[optB86b-vdW] NbAu2 in P6/mmm, at 12 GPa: volume = 16.3 Å³ per atom [experiment: NbAu2 (P6/mmm) at ambient pressure: volume 16.89 Å³/atom (diffraction)]
[LAK] cubic PdMgTe in No. 216: volume = 22.4 Å³ per atom